Simulation summary

Within GGA-PBEsol, aluminum at the zinc position (Al_Zn) (site 1 of 2) in MgZnSe2 in Cm (+0.8% (10-10) biaxial strain ({211} of the parent cubic lattice), 1 out of 8 replaced) is found to have a unit-cell parameter a of 7.072 Å, a lattice constant b of 4.112 Å, a lattice constant c of 13.74 Å, an average nearest-neighbor distance at the 4-coordinate dopant site of 2.462 Å and a relative variation of the volume per atom of 0.819 %.
Within GGA-PBEsol, indium at the nickel position (In_Ni) in tetragonal spinel nickel(II) chromite (on 1 of 4 sublattice sites) (remark: doubtful: the cells may be in different spin or electronic states, so their differences needn't come from the stated change) is found to have a unit-cell parameter a of 5.928 Å, a lattice constant c of 8.213 Å, an average nearest-neighbor distance at the 4-coordinate dopant site of 2.050 Å and a relative variation of the volume per atom of 4.272 %.
ScTi2Al4 in I4/mmm was studied in r²SCAN, where its unit-cell parameter a equals 6.734 Å and its lattice constant c equals 5.382 Å.
Tellurium at the copper position (Te_Cu) (site 2 of 2) in enargite-type copper selenophosphate (on 1 of 12 sublattice sites) was studied in r²SCAN, where its unit-cell parameter a equals 7.738 Å, its lattice constant b equals 6.756 Å, its lattice constant c equals 6.468 Å and its relative variation of the volume per atom equals 3.607 %.
HfMn2P2 in I4/mmm was studied in r²SCAN, where its unit-cell parameter a equals 3.819 Å, its lattice constant c equals 8.839 Å, its ρ equals 9.022 g cm⁻³, its average nearest-neighbour interatomic distance equals 2.333 Å and its separation of the closest pair of atoms equals 2.186 Å.
Within GGA-PBEsol, GdRu2Si2 in I4/mmm is found to have a unit-cell parameter a of 4.144 Å and a lattice constant c of 9.562 Å. In the lab, GdRu2Si2 (I4/mmm) shows a = 4.165, c = 9.613 Å (tetragonal ThCr2Si2-type, 300 K, neutron powder diffraction).
Within r2SCAN+D3(BJ), NbMo3S2Se6 in Cm is found to have a unit-cell parameter a of 26.07 Å, a lattice constant b of 3.313 Å and a lattice constant c of 5.734 Å.
Hafnium at the ytterbium position (Hf_Yb) in YbH2O2Cl in P21/m (doped with 25% hafnium) was studied in r²SCAN, where its unit-cell parameter a equals 6.198 Å, its lattice constant b equals 3.521 Å, its lattice constant c equals 6.558 Å, its average nearest-neighbor distance at the 6-coordinate dopant site equals 2.179 Å and its relative variation of the volume per atom equals -0.922 %.